First-principles data

## Pb3CdSSe3 [R3m]
GGA-PBEsol results
cell parameter a: 4.202 Å
length of lattice vector c: 40.99 Å
crystallographic density D_x: 7.971 g/cm³
mean distance to the closest neighbouring atom: 2.931 Å
min. Cd–1NN distance: 2.850 Å
d_max from Cd to its first coordination shell: 2.850 Å

## stannous oxide, two-dimensional structure, -3% uniaxial strain along a shortest lattice vector
r²SCAN results
remark: doubtful
electron effective mass m*: 1.02 m_0

## ScAl3O6 [R3]
MACE-MPA-0 (machine-learned potential) results
V/N: 9.6 Å³/atom

## 1T-ferrous iodide, +1% uniaxial strain along [11-20]
r²SCAN+rVV10 results
average Poisson strain: -0.240 %

## BaPbN2C2S2Cl2 [Pm], -0.8% uniaxial strain along [010]
HSE06@PBE results
calculated direct band gap: 3.980 eV

## Si6C4SnGe [P1]
r²SCAN results
formation energy per atom: 0.26 eV atom⁻¹

## IrPtGa6 [P-6m2], at 4 GPa
GGA-PBEsol results
cell parameter a: 4.343 Å
length of lattice vector c: 7.702 Å
crystallographic density D_x: 10.63 g/cm³
mean distance to the closest neighbouring atom: 2.524 Å
mean bond length between the Pt site and its 11 nearest neighbours: 2.697 Å

## ZrSiSe4 [Cmmm]
GGA-PBE results
formation energy per atom: -0.63 eV atom⁻¹

## Ti3W3C5 [Cm], +1.6% biaxial strain in the (001) plane
GGA-PBEsol results
electronic DOS in a window of about ±0.4 eV centered on the Fermi energy: 0.368 states/eV per atom
strain energy: 8.766 meV atom⁻¹
mean in-plane normal stress in the tension-positive convention: 7.911 GPa

## NbTa2C3 [P-3m1]
MACE-MPA-0 (machine-learned potential) results
V/N: 11.3 Å³/atom

## GaAl2PAs2 [P3m1], +1.5% uniaxial strain along [0001], other dimensions held
r²SCAN results
electron effective mass m*: 0.34 m_0

## MoNb [P4/mmm]
GGA-PBE results
wavenumber of the lowest-lying optical phonon at the Brillouin zone centre (negative if imaginary): 109.8 cm-1

## RbZn2BO3F2 [R32]
SevenNet-l3i5 (machine-learned potential) results
second-order elastic constant C44: 8.58 GPa
Poisson's ratio (Hill): 0.258
longitudinal acoustic velocity (polycrystalline average): 3.829 km s⁻¹
aggregate shear-wave velocity V_S: 2.188 km s⁻¹
elastic-constant Debye temperature T_D: 276.6 K

## InGaPAs [P3m1]
GFN1-xTB (tight binding) results
V/N: 24.4 Å³/atom

## rutile stannic oxide [P42/mnm]
optB88-vdW results
V/N: 12.7 Å³/atom
measured: volume 11.92 Å³/atom (diffraction)

## MoNbSe4 [P-6m2], at 2 GPa
GGA-PBEsol results
electronic DOS in a window of about ±0.2 eV centered on the Fermi energy: 0.445 states/eV per atom